First-principles data

## Sc2S3-type lutetium sesquiselenide
PBEsol, Reuss's bound at 300 K results
Reuss-averaged bulk modulus at 300 K (PBEsol): 44.2 GPa

## BaIn2 in Imma
r2SCAN results
net magnetic moment μ: 0.0 μB per atom

## UCr2Si2C in P4/mmm, no. 123
r2SCAN results
density ρ: 8.35 g/cm3
energy relative to the most stable decomposition products: -16 meV atom⁻¹
crystal binding energy relative to isolated atoms: 5.26 eV atom⁻¹
density of states at the Fermi energy: 0.45 per eV per atom

## LiCu3O4 in Cmmm, no. 65
r2SCAN results
cell volume per atom: 10 Å³/atom

## SrOsNbO6 in P312, no. 149
r2SCAN results
cell volume per atom: 14 Å³/atom

## Ca2NCl (calcium nitride chloride) in R-3m, no. 166
r2SCAN results
net magnetic moment μ: 0.0 μB per atom

## YMnNi2Al2 in P6/mmm, no. 191
PBE results
net magnetic moment μ: 0.5 μB per atom

## LaNbO4 (lanthanum orthoniobate) in I41/amd, no. 141
PBE results
cell volume per atom: 17 Å³/atom
observed: LaNbO4 (C2/c): volume 13.95 Å³/atom (diffraction)

## Li2BeSiO4 in C2221
PBE results
formation energy: -2.6 eV atom⁻¹

## LiSmO2 in P4/mmm, no. 123
r2SCAN results
cell volume per atom: 12 Å³/atom

## Lu5IrSb2 in I4/mcm, no. 140
r2SCAN results
cell volume per atom: 25 Å³/atom

## FeTaO4 (iron orthotantalate) in C2/m, no. 12
r2SCAN results
maximum local magnetic moment: 3.81 μ_B
saturation magnetic polarisation J_s: 0.00 T
energy gain of the FM state over the most stable alternative spin configuration: -109.1 meV per magnetic atom
observed: FeTaO4 (P42/mnm): ordered moment 2.96 μB (for Fe, 77 K)

## Ga4Se3S in P3m1, no. 156
HSE06 results
theoretical minimum direct energy gap: 2.11 eV

## KNaB2S4 in P-1
r²SCAN+rVV10 results
shear modulus: 14.7 GPa
modulus of elasticity: 37.4 GPa

## TaVO4 in C2/m, no. 12
r2SCAN results
formation energy: -2.9 eV atom⁻¹

## LiYTe2 in I41/amd, no. 141
r²SCAN+rVV10 results
formation energy: -1.5 eV atom⁻¹

## H3P2O2Cl3 in Cm, no. 8
r²SCAN+D4 results
cell volume per atom: 19 Å³/atom

## LiCa2Ir3 in R-3m, no. 166
r2SCAN results
maximum local magnetic moment: 0.48 μ_B
saturation magnetic polarisation J_s: 0.14 T
absolute value of the spin polarization at E_F: 32 %
energy gain of the FM state over the most stable alternative spin configuration: 2 meV per magnetic atom

## RbAlAs2S5 in C2, no. 5
r²SCAN+rVV10 results
cell volume per atom: 27 Å³/atom

## Zn2SiS4 in I-42m
r²SCAN+rVV10 results
net magnetic moment μ: 0.0 μB per atom

## CsKAuP in Ama2, no. 40
r2SCAN results
formation energy: -0.6 eV atom⁻¹

## Ce2Sb in I4/mmm, no. 139
r2SCAN results
cell volume per atom: 31 Å³/atom
observed: volume 30.65 Å³/atom (293 K, diffraction)

## LiGa in Fd-3m, no. 227
PBE results
density ρ: 4.17 g/cm3
energy relative to the most stable decomposition products: -17 meV atom⁻¹
crystal binding energy relative to isolated atoms: 2.44 eV atom⁻¹
density of states at the Fermi energy: 0.162 per eV per atom

## Sc3CdN in Pm-3m, no. 221
r2SCAN results
K_0: 111 GPa